DFT results

| formula | space group | system | functional | remark | result | experimental value |
|---|---|---|---|---|---|---|
| GaAlN2 | P3m1 | P3m1 configuration, 12% heteroatomic pairs | PBEsol | - | density 4.742 g/cm³; mean distance to the nearest neighbour 1.912 Å; lattice constant a 3.148 Å; lattice constant c 20.36 Å | - |
| La2CoNi | R3m | pressure: 4 GPa | TPSS | - | density of states within about 0.2 eV of the Fermi level 1.157 states/eV per atom | - |
| tetragonal BaTiO3 | - | - | vdW-DF | - | calculated band gap 1.74 eV | band gap 3.3 eV (n-type) |
| wurtzite AlN | - | +1.2% uniaxial strain parallel to [11-20] | PBE | without LO-TO splitting | highest zone-center phonon 704 cm⁻¹ | AlN (F-43m): highest zone-centre phonon 646 cm⁻¹ (film, infrared spectroscopic ellipsometry) |
| SnWO5 | Pmma | -1.6% isotropic strain within the (001) plane | rev-vdW-DF2 | doubtful | energy relative to the unstrained cell 4.813 meV/atom | - |
| MnN | P63mc | - | PET-OMat-S (machine-learned potential) | - | formation energy -0.29 eV per atom | - |
| K2TaNbS6 | Fm-3m | - | PET-MAD-S 1.6+D3(BJ) (machine-learned potential) | - | lowest optical phonon at the zone centre (negative if imaginary) -93.67 cm⁻¹ | - |
| NaLiS2 | P63/mmc | - | optB86b-vdW | - | calculated band gap 1.34 eV | - |
| Ti3Al3C5 | P63/mmc | - | PBE | - | density of states within about 0.4 eV of the Fermi level 0.133 states/eV per atom | - |
| InAlPSb | R3m | - | r2SCAN | - | calculated smallest direct gap 0.400 eV | - |
| Ta3Nb3Ge2 | R32 | +1.5% uniaxial strain parallel to [0001] | PET-OMAD-S (machine-learned potential) | - | volume 16.8 Å³ per atom | - |
| InBNP | R3m | - | r2SCAN | - | electron effective mass 0.16 electron masses | - |
| PtCu3 | Pm-3m | - | PBEsol | - | density of states within about 0.2 eV of the Fermi level 0.436 states/eV per atom; mean Fermi velocity 5.996 10⁵ m/s; shear modulus (Hill average) 64.70 GPa; Young's modulus (Hill average) 175.1 GPa; elastic constant C11 245.2 GPa; elastic constant C12 175.2 GPa | - |
| La2ScAlO6 | P4/mmm | - | PBE | without LO-TO splitting | highest zone-center phonon 721 cm⁻¹ | - |
| rutile FeF2 | P42/mnm | - | HSE06 | - | calculated smallest direct gap 3.927 eV; largest spin moment on one atom 3.725 μB | ordered moment 4.05 μB (rutile, powder, for Fe, neutron diffraction) |
| Ga4NPAs2 | R3m | - | PET-MAD-S 1.6 (machine-learned potential) | - | formation energy -0.28 eV per atom | - |